PBEsol gives monoclinic ZnCu2MgO4 (Pm) a density of electronic states g(E) within roughly 0.2 eV on either side of the Fermi level of 0.769 states/eV per atom, a spin polarisation in the vicinity of the Fermi level of -18.59 % and a maximum local spin moment of 0.181 Bohr magnetons.
In experiments on CdS (P63mc), the volume is 25.12 Å³/atom (diffraction). MACE-MPA-0 (machine-learned potential) gives greenockite (CdS) an atomic volume of 26.3 Å^3/atom.
PBEsol gives Nb2Mo5 (Fmmm) (-2% uniaxial strain along [100]) a computed energy gap of 0.00 eV.
PET-OMAD-S (machine-learned potential) gives Nb3Mo4 (C2/m) an atomic volume of 16.2 Å^3/atom.
Measurements on LaCl3 (hexagonal, P63/m) find a band gap of 7.0 eV (single crystal, Ce-doped). HSE06 predicts that LaCl3 (P63/m) (on the lattice of LaBr3) has a computed energy gap of 5.41 eV.
PBEsol gives trigonal Mn2YbSb2 (P-3m1) (-3% biaxial strain in the (0001) plane) an εzz (z normal to the (0001) plane) of 3.015 %.
PET-OMat-S (machine-learned potential) predicts that tetragonal InGa2N3 (I4/mmm) (remark: without LO-TO splitting) has a highest phonon wavenumber at q = 0 (without LO–TO splitting) of 597 cm⁻¹.
PBE+U predicts that tetragonal ZnMn2K3F9 (P4/mmm) has a ΔHf of -2.96 eV per atom.
PBE+D3(BJ) gives trigonal CdSiNSb (P3m1) an atomic volume of 20.9 Å^3/atom.
PBEsol predicts that monoclinic Al3GaZn2O8 (Cm) (remark: doubtful) has a harmonic mean of the directional hole effective masses of 1.492 m_0.
PBEsol gives TaWCN (Pmm2) (-1% biaxial strain in the (001) plane) a unit cell dimension a of 2.819 angstrom, a lattice constant b of 2.891 angstrom, a unit-cell edge length c of 5.082 angstrom, a theoretical density of 15.66 g/cm^3, a mean distance to the closest neighbouring atom of 2.189 angstrom and a shortest Ta–neighbor distance in the first coordination shell of 2.194 angstrom.
PET-OMAD-S (machine-learned potential) predicts that rock-salt MoN (Fm-3m) (on the lattice of TiN) has a C11 of 823.3 GPa, a C12 of 288.8 GPa and a C44 of -16.68 GPa.